Computed values

With r2SCAN, we obtain for a (103) slab of tetragonal Ba3Zr2O6 (space group I4/mmm) a surface energy of 0.85 J/m². Calculations on a (121) slab of orthorhombic LaB2C (space group Pbam) with r2SCAN yield a surface energy of 1.25 J/m². Calculations on monoclinic Ag2BiCu4O8 (space group P2/m) with r2SCAN yield a density of 6.95 g/cm³, an energy above competing phases of 91 meV/atom, a cohesive energy of 3.71 eV/atom and a states at Fermi level of 0.13 per eV per atom. Calculations on cubic MgO (space group Fm-3m) with r2SCAN+U yield a net moment of 0.00 μB per atom. With r2SCAN, we obtain for Rb2CdO2 (space group P21/c) a volume of 20.8 Å³ per atom. Calculations on NaLiAl3SbTe4 (space group Pm) with the study of doping limits (r2SCAN+rVV10, against HSE06's band edges) yield a n-type doping limit below the conduction-band bottom of 0.55 eV, a p-type doping limit above the valence-band top of 0.27 eV and a lower doping limit of 0.27 eV. Calculations on orthorhombic Be2In3Al2Si2N9 (space group Pna2_1) with HSEsol yield a calculated least direct gap of 3.98 eV, a calculated band gap with spin-orbit coupling of 3.89 eV, a density of 5.24 g/cm³ and an energy above competing phases of 42 meV/atom. Calculations on monoclinic CsAlTh2Ti2O10 (space group P2_1/c) with HSE06 yield a calculated band gap of 4.80 eV. Calculations on Rb2AgTbCl6 (space group Fm-3m) with r2SCAN+rVV10, harmonic yield a lowest optical phonon at Γ (negative if imaginary) by r2SCAN of -54 cm⁻¹, a highest phonon at Γ without the LO shift by r2SCAN of 317 cm⁻¹, a lowest phonon among the waves that double the cell (negative if imaginary) by r2SCAN of -53 cm⁻¹, a most imaginary phonon (negative, or 0 if there is none) by r2SCAN of -54 cm⁻¹ and a top of the phonon spectrum by r2SCAN of 317 cm⁻¹. With r2SCAN+rVV10, we obtain for AgAl5Te8 (space group P-42m) an energy of formation of -0.48 eV per atom. Calculations on tetragonal IrAg71Al8 (space group P4/m) with r2SCAN yield a volume of 17.0 Å³ per atom. Calculations on orthorhombic PdThS3 (space group Pnma) with HSE06 yield a calculated least direct gap of 1.67 eV. Calculations on LiCd2Zn2AlS6 (space group P1) (gap: HSE06, wavelength: 589, thickness: 500) with r2SCAN with independent particles and HSE06's gap, at 589 nm yield a refractive index at 589 nm, if that lies below the direct gap of 2.29 and a birefringence at 589 nm, if that lies below the direct gap of 0.028. Calculations on C40 TiSi2 (space group P6_222) with r2SCAN yield a volume of 14.0 Å³ per atom. In the lab, TiSi2 (Fddd) shows a volume of 14.14 Å³/atom (diffraction). Calculations on FeNiB2 (space group Pmmn) with r2SCAN yield a bulk modulus of 271 GPa. Calculations on MgHgIn4Se8 (space group Pm) with r2SCAN+rVV10 yield an energy of formation of -0.73 eV per atom.